First-principles data

Formula; Space group; Case; experimental value; Method; Remark; Result
Cd3Zn5S8; P3m1; Cl substituting for S (site 4 of 8), 4.17% Cl; -; GGA-PBEsol; doubtful; "total spin moment m_s of the cell 0.473 Bohr magnetons; largest atomic spin magnetic moment 0.016 Bohr magnetons"
ZrSnGe₄Si₂O₁₆; Cm, no. 8; -; -; rigid-ion Morse (force field); -; average volume per atom 9.8 Å3/atom
MgIn₂Sn; Cmmm, no. 65; -; -; PET-OMat-S (machine-learned potential); -; compression modulus 41 GPa
In₃Al₃As₂PBi₃; Cm, no. 8; -; -; PET-OMat-S+D3(BJ) (machine-learned potential); -; formation energy from the elements -0.02 eV atom⁻¹
InS; R3m; -; InS (orthorhombic, Pnnm): smallest direct gap 2.58 eV (single crystal, 10 K, optical absorption); HSE06@PBE; -; calculated direct band gap 1.322 eV
(110)-oriented MnAu₄ surface; I4/m, no. 87; 9.1 Å slab; -; GGA-PBEsol; -; "mean distance to the closest neighbouring atom 2.742 angstrom; separation of the film's two opposite outermost atomic planes 7.888 angstrom; shortest interatomic distance d_min 2.692 angstrom"
BiAsSeTe₂; R3m, no. 160; 2D slab, 1-layer; -; LDA; doubtful; IP 5.34 eV
WMo₃Se₈; Pmm2, no. 25; -; -; rev-vdW-DF2; -; average volume per atom 21.0 Å3/atom
(110)-oriented B2 CoFe surface; -; 12.1 Å slab; -; GGA-PBEsol; -; "DOS near E_F (about ±0.2 eV) 0.693 states/eV per atom; spin polarization near the Fermi level -52.33 %; largest atomic spin magnetic moment 2.875 Bohr magnetons"
NaSr2O6Cl; Fm-3m; -; -; GGA-PBE; -; calculated energy band gap 0.99 eV
(100)-oriented FeCoNi surface; C2/m, no. 12; 17.8 Å slab; -; r²SCAN; -; "DOS near E_F (about ±0.2 eV) 0.800 states/eV per atom; spin polarization near the Fermi level -67.84 %; largest atomic spin magnetic moment 2.674 Bohr magnetons"
RhCo; P-6m2; (11-20) surface, 5.3 Å film; -; revPBE; -; magnetic moment per atom 1.50 μ_B/atom
(100)-oriented ZrPtSi₂ surface; Pmn2₁, no. 31; 12.3 Å slab; -; GGA-PBE; -; "mean distance to the closest neighbouring atom 2.555 angstrom; separation of the film's two opposite outermost atomic planes 10.41 angstrom; shortest interatomic distance d_min 2.464 angstrom"
Hf2ZrTiS8; -; sheet; -; GGA-PBEsol; -; mixing energy relative to isostructural Hf₃TiS₈ and Zr₃TiS₈ sheets 0.482 meV per atom
PbSnSSe; R3m, no. 160; -; -; PET-OMat-S (machine-learned potential); -; "G_H 14.74 GPa; isotropic Young's modulus in the Voigt–Reuss–Hill (VRH) scheme 39.11 GPa; elastic stiffness constant C11 68.01 GPa; elastic stiffness constant C12 26.13 GPa; elastic stiffness constant C13 28.49 GPa; elastic stiffness constant C33 43.49 GPa"
(112̄0)-oriented PtCoO₂ surface; R3̄m, no. 166; 4.2 Å slab; -; LDA; -; "DOS near E_F (about ±0.2 eV) 1.021 states/eV per atom; spin polarization near the Fermi level -31.93 %; largest atomic spin magnetic moment 1.540 Bohr magnetons"
Li₂Sn₅; P4/mbm, no. 127; -; -; LAK; doubtful; DOS near E_F (about ±0.4 eV) 0.334 states/eV per atom
LaBr₂Cl; Pm, no. 6; -; -; GGA-PBEsol; -; average volume per atom 28.7 Å3/atom
willemite-II trisilicon tetranitride; I4̄3d, no. 220; In on the Si site, 1 out of 12; -; PET-OMat-S (machine-learned potential); -; energy of substitution 4.36 eV
Zr2AlN; P63/mmc; neutral Zr vacancy, 32-atom cell; -; r²SCAN; -; DOS near E_F (about ±0.4 eV) 0.358 states/eV per atom
CaCo₂As₂; -; thin film exposing the (101) face, thickness ≈ 11 Å, indices referred to the ordered cell; -; r²SCAN; doubtful; work function 4.51 eV
HfSnO₄; C2/m, no. 12; -; -; GGA-PBE; -; "a-axis length 11.30 angstrom; cell parameter along the b axis 4.030 angstrom; cell parameter along the c axis 8.026 angstrom; crystallographic density D_x 7.037 g cm⁻³; mean distance to the closest neighbouring atom 2.068 angstrom; cell angle beta (conventional cell) 111.1 degrees"
In₂Mn₂O₇; Fd3̄m, no. 227; -; -; revTPSS; -; largest atomic spin magnetic moment 2.842 Bohr magnetons
(112̄0)-oriented lutetium(III) fluoride surface; P3̄m1, no. 164; 7.7 Å slab; -; PET-MAD-S 1.6 (machine-learned potential); -; surface energy σ 0.57 J/m^2